Crystal & Space group & Case & Functional & Remark & Result & lab value \\
\hline
Rb2 Se2 Te1(110) surface & No. 36 & 19.0 Å thick layer & N12-SX & - & electron affinity (EA) 2.44 eV & - \\
tantalum niobium molybdenum sulfide Ta2NbMoS8 & No. 25 & - & r2SCAN+D3(BJ) & - & cell length a 3.289 Å; lattice constant b 12.23 Å; cell parameter along the c axis 5.712 Å & - \\
intermetallic Mn2Fe10CoNi & No. 38 & - & DFT (PBEsol) & doubtful & formation enthalpy 0.05 eV/atom & - \\
Pb2 Se1 Te1(100) surface & No. 31 & 11.1 Å thick layer & r2SCAN meta-GGA & doubtful: the cells may differ in a second way, such as a distortion that only some of them made, so their differences needn't come from the stated change & calculated direct band gap 1.057 eV & bulk PbSe0.5Te0.5 (alloy, Fm-3m): band gap 0.3 eV (300 K, optical gap) \\
S1 Si1 Te1 & No. 14 & isolated sheet, 2 ML & DFT-LDA & - & ionization potential 5.83 eV & - \\
intermetallic Zr5In3 & No. 193 & neutral oxygen interstitial defect (O_i), In-rich limit, 32-atom supercell & TPSS & doubtful: it includes the strain energy of another functional's geometry & ΔE_f -5.81 eV & - \\
ZnInAsTe & R3m & Cl substituting for Te, 1 in 7 & r2SCAN meta-GGA & - & cell length a 4.317 Å; cell parameter along the c axis 21.36 Å; average distance from the dopant site to its 4 nearest neighbors 2.767 Å; volumetric strain based on volume per atom 0.499 % & - \\
MgTi2Pt2 & P4/mbm & neutral C interstitial, 30-atom cell & DFT (PBEsol) & - & average DOS within approximately ±0.4 eV of the Fermi level 0.706 states/eV per atom & - \\
cesium oxide CsO & No. 64 & substitutional sulfur on the oxygen site (S_O), site fraction 1/16 & HSE06 hybrid DFT & - & cell length a 7.648 Å; lattice constant b 7.881 Å; cell parameter along the c axis 7.307 Å; mean shortest interatomic distance from the doping site 1.670 Å; volumetric strain based on volume per atom 3.807 % & - \\
intermetallic TiCuAl5 & No. 160 & substitutional zinc on the aluminum site (Zn_Al) (site 4 of 5), site fraction 1/20 & r2SCAN meta-GGA & - & cell length a 2.809 Å; cell parameter along the c axis 47.34 Å; average distance from the dopant site to its 12 nearest neighbors 2.820 Å; volumetric strain based on volume per atom -0.203 % & - \\
Rh4Ni3Ge & I4/mmm & (100) surface, 3.8 Å film & HSE06 hybrid DFT & - & calculated electronic band gap 0.00 eV & - \\
intermetallic Ta11W(010) surface & No. 65 & 13.9 Å thick layer & HISS & - & calculated electronic band gap 0.00 eV & - \\
C2 F1 K1 O6 Pb2 & No. 194 & isolated sheet, 1 layer thick & r2SCAN+D3(BJ) & - & cleavage energy 0.61 J m-2 & - \\
MgY2Te4 & C2/m & (010) surface, 4.3 Å film & SCAN+rVV10 & - & ionization potential 6.14 eV & - \\
barium ruthenium oxide BaRu2O8 & No. 2 & substitutional nitrogen on the oxygen site (N_O) (site 3 of 3), site fraction 1/24 & r2SCAN+rVV10 & - & average DOS within approximately ±0.4 eV of the Fermi level 0.379 states/eV per atom; spin polarisation near the Fermi level 83.65 %; net spin magnetization integrated over the cell 5 Bohr magnetons; largest on-site spin moment 0.469 Bohr magnetons & - \\
hafnium titanium vanadium selenide HfTiV2Se8 & - & neutral hafnium on the vanadium site (Hf_V) in a sheet, supercell of 36 atoms & HISS & doubtful: this k-mesh is coarse for a metal & work function φ 6.13 eV & - \\
Cl6 Li2 Te1 & No. 162 & isolated sheet, 2 ML & HSE06+D3 & - & conduction-band effective mass 0.99 m_0 & - \\
Ca1 P1 Pd2 Si1(100) surface & No. 107 & 8.2 Å thick layer & r2SCAN-L & - & average DOS within approximately ±0.2 eV of the Fermi level 0.523 states/eV per atom & - \\
intermetallic Fe2Pt2PdNi3 & No. 99 & substitutional lithium on the nickel site (Li_Ni) (next to 4 Fe, 6 Ni and 2 Pd), site fraction 1/12 & r2SCAN meta-GGA & - & cell length a 3.785 Å; cell parameter along the c axis 7.187 Å; average distance from the dopant site to its 12 nearest neighbors 2.599 Å; volumetric strain based on volume per atom 0.249 % & - \\
intermetallic Ta4Nb3 & No. 166 & - & PET-OMAD-S (machine-learned potential) & - & VRH shear modulus G 20.16 GPa; VRH-averaged elastic modulus E 58.07 GPa; elastic modulus C11 188.0 GPa; elastic modulus C12 149.0 GPa; elastic modulus C13 147.6 GPa; elastic modulus C33 188.9 GPa & - \\
platinum silicide Pt2Si & No. 157 & - & SCAN+rVV10 & - & average DOS within approximately ±0.4 eV of the Fermi level 0.176 states/eV per atom & - \\
Ga6 S1 Se5 & No. 8 & isolated sheet, 2 ML & r2SCAN+D3(BJ) & doubtful & electron affinity (EA) 3.72 eV & - \\
intermetallic Pt2Ag(100) surface & No. 11 & 8.1 Å thick layer & DFT (PBEsol) & - & surface energy γ 1.57 J m-2 & - \\
intermetallic HfTiAl4 & No. 216 & neutral titanium vacancy (V_Ti), vs. pure elements, 48 atoms/cell & AM05 & doubtful: it includes the strain energy of another functional's geometry & ΔE_f 3.03 eV & - \\